DFT-PBEsol predicts that BaPd (space group P6₃/mmc, no. 194) (compare: structure) has a volume calculated with the PBEsol functional of 36.51 Å3/atom and an E_f (PBEsol) of -0.457 eV per atom.

DFT-PBEsol predicts that pyrochlore Lu2Ti2O7 (space group Fd-3m) (compare: structure) has a volume calculated with the PBEsol functional of 11.24 Å3/atom and an E_f (PBEsol) of -3.365 eV per atom.

DFT-PBEsol gives BaSc6In7Te14 (space group R-3) (compare: mixture) a volume calculated with the PBEsol functional of 30.08 Å3/atom and an E_f (PBEsol) of -0.841 eV per atom.

DFT-PBEsol gives Ti₅Al₃N₃ (space group P3m1, no. 156) (compare: mixture) a volume calculated with the PBEsol functional of 12.59 Å3/atom and an E_f (PBEsol) of -1.260 eV per atom.

DFT-PBEsol gives Nd₃Ru₄Ge₁₃ (space group Pm3̄n, no. 223) (compare: mixture) (remark: 4f levels left out) a volume calculated with the PBEsol functional of 18.36 Å3/atom and an E_f (PBEsol) of -0.481 eV per atom.

DFT-PBEsol gives TaS (space group P6̄m2, no. 187) (compare: mixture) a volume calculated with the PBEsol functional of 15.00 Å3/atom and an E_f (PBEsol) of -0.853 eV per atom.

DFT-PBEsol predicts that Mo₃Ge₂Si₄ (space group Fmmm, no. 69) (compare: mixture) has a volume calculated with the PBEsol functional of 13.79 Å3/atom and an E_f (PBEsol) of -0.462 eV per atom.

DFT-PBEsol gives ErNiSn (space group P6₃mc, no. 186) (compare: structure) (remark: 4f levels left out) a volume calculated with the PBEsol functional of 19.48 Å3/atom and an E_f (PBEsol) of -0.664 eV per atom. Measurements on ErNiSn (Pnma) find a volume of 19.88 Å³/atom (diffraction).